First-principles data

Within DFT-r2SCAN, MgPb₄Se₅ [R3̄m, No. 166] is found to have an average volume per atom of 28 Å³ per atom.

Within vdW-DF2, YOs2GeP [I4mm] (remark: doubtful: it includes the strain energy of another functional's geometry) is found to have a formation energy per atom of -0.4 eV atom⁻¹.

CdHgZn6Te8 [Cm] (+3% uniaxial strain along [010]) was studied in Stillinger-Weber (force field), where its strain energy equals 5.052 meV per atom and its tension-positive uniaxial stress equals 1.855 GPa.

FeRu₅Si₄ [P4/mmm, No. 123] was studied in AM05 (remark: not the ground state; doubtful), where its DOS within ~0.2 eV of EF equals 0.406 states/eV per atom.

LiNbIrAl [P4̄2m, No. 111] (-0.8% (100) biaxial strain) was studied in DFT (LDA), where its calculated Eg equals 0.0 eV.

Sr₄ZnCdGe₄O₂S₁₂ [P4̄, No. 81] was studied in DFT-r2SCAN, where its polycrystalline shear modulus in the Voigt-Reuss-Hill approximation equals 21.98 GPa, its VRH-averaged elastic modulus E equals 57.06 GPa, its C11 equals 81.44 GPa, its C12 equals 36.28 GPa and its C13 equals 26.18 GPa.

Within LAK, Na₂ScBiSe₂S₂ [P2/m, No. 10] (+1% (001) biaxial strain) is found to have an onset of the high-absorption region (α ≥ 10/μm) of 2.822 eV, a power reflection coefficient at 589 nm of 24.88 %, an optical constant n at 589 nm of 2.990, an imaginary part of the refractive index at 589 nm of 0.000, an optical constant n at 193 nm of 0.925 and an imaginary part of the refractive index at 193 nm of 1.934.

Bi₂InSe₄Cl [C2/m, No. 12] was studied in DFT-PBEsol (remark: doubtful), where its static relative permittivity equals 53.

Within DFT-HSE06, BaSrAu₃Ge₄As [Pmm2, No. 25] is found to have an average volume per atom of 22 Å³ per atom.

akimotoite (MgSiO3) [R-3] (-4.5% uniaxial strain along [1-100]) was studied in rigid-ion Morse (force field), where its strain energy equals 15.66 meV per atom and its tension-positive uniaxial stress equals -12.89 GPa.

CsClF₆ [R3̄m, No. 166] was studied in DFT-r2SCAN, where its median of the optical transition energies equals 7.172 eV.

Within DFT-PBEsol, Hf8FeCoZn2 [I4/mmm] is found to have a formation energy per atom of -0.2 eV atom⁻¹.

Ca₂In₆Cd [P3̄m1, No. 164] was studied in DFT-PBEsol, where its min. optical phonon freq. at Γ (imag. as negative) equals 31.42 cm-1.

Within DFT-r2SCAN, Au₃B₂ [Imma, No. 74] (in the unit cell of Ir₃B₂) is found to have a DOS within ~0.2 eV of EF of 0.325 states/eV per atom.

Within DFT-PBEsol, MgTiCdGa [Pmmm] is found to have an average volume per atom of 17 Å³ per atom.

RbMnBiCl₆ [P312, No. 149] was studied in DFT (LDA), where its average volume per atom equals 29 Å³ per atom.

Within DFT-HSE06, In₅Te₆ [C2/m, No. 12] (under biaxial strain of -4.5% in the (010) plane, other dimensions fixed) is found to have a calculated Eg of 0.0 eV.

V₄CrNi₃ [P4/mmm, No. 123] was studied in PET-OMat-S (machine-learned potential), where its C11 equals 212.3 GPa, its C12 equals 222.3 GPa, its C13 equals 140.4 GPa, its C33 equals 280.3 GPa and its C44 equals 43.55 GPa.

Within DFT (LDA), HgSe [P63/mmc] (remark: doubtful: it relaxed to a cell whose proportions differ from the given one's by over 8%) is found to have an average volume per atom of 27 Å³ per atom. As measured, HgSe (F-43m) has a volume of 28.15 Å³/atom (diffraction).

MgCdTe2 [P-4m2] was studied in DFT-PBEsol, where its C33 equals 48.67 GPa, its C44 equals 17.71 GPa, its Voigt-Reuss-Hill Poisson ratio ν_VRH equals 0.352, its polycrystalline longitudinal sound velocity equals 3.408 km s⁻¹, its speed of sound (shear waves, polycrystal) equals 1.628 km s⁻¹ and its ΘD (elastic) equals 169.0 K.

ScInC₃N₆ [Cm, No. 8] was studied in vdW-DF-cx (remark: doubtful), where its hole effective mass (harmonic mean over directions) equals 1.394 m₀.

Within DFT-PBEsol, Cd3Zn3S2Se4 [P3m1] is found to have a C13 of 41.10 GPa, a C33 of 112.1 GPa, a C44 of 16.43 GPa, a Voigt-Reuss-Hill Poisson ratio ν_VRH of 0.348, a polycrystalline longitudinal sound velocity of 4.096 km s⁻¹ and a speed of sound (shear waves, polycrystal) of 1.976 km s⁻¹.

Cu₄HfGeO₈ [C2/m, No. 12] was studied in SevenNet-l3i5 (machine-learned potential) (remark: without LO-TO splitting), where its highest phonon wavenumber at q = 0 (without LO–TO splitting) equals 651 cm-1.

Li₂ThBi₂ [P3̄m1, No. 164] was studied in TM, where its hole effective mass (harmonic mean over directions) equals 0.270 m₀.